First-principles data

## WTeSe, sheet, +2.25% biaxial strain in its plane
GGA-PBE results
ionization potential: 4.91 eV

## L12 Pd3Fe, (001)-plane biaxial strain: +2.4%
r2SCAN meta-GGA results
net moment: 1.10 μB per atom
observed: unstrained Pd3Fe (Cu3Au type, Pm-3m): saturation moment per atom 1.1 μB (atomically ordered, low temperature)

## WCr3O12 (Pm)
r2SCAN+rVV10 results
hole mass (harmonic mean over directions): 2.303 m_e

## WC-type tantalum mononitride, (0001)-plane biaxial strain: -2.4%
WC+SOC results
density of states at the Fermi level: 0.022 states/eV per atom

## MnPd2 (Pnma)
GGA-PBEsol results
volume: 14.2 Å³ per atom

## rhombohedral Ga2TeSe (R3m), biaxially strained by -2.25% in the (0001) plane, cell otherwise fixed
PBE+D3(BJ) results
mean distance to the nearest neighbour: 2.493 Å
shortest distance from Se to its first shell of neighbours: 2.501 Å
longest distance from Se to its first shell of neighbours: 2.501 Å

## L11 NiCu
GGA-PBEsol results
remark: doubtful
density of states within about 0.2 eV of the Fermi level: 0.845 states/eV per atom
Drude plasma energy (along c): 4.543 eV

## eskolaite (chromic oxide)
HSE06 hybrid DFT results
calculated smallest direct gap: 4.516 eV
largest spin moment on one atom: 2.835 μB
observed: ordered moment 2.76 μB (for Cr, extrapolated to 0 K); Cr2O3 (corundum, R-3c): smallest direct gap 3.2 eV (film, 300 K, UV-Vis-IR absorption)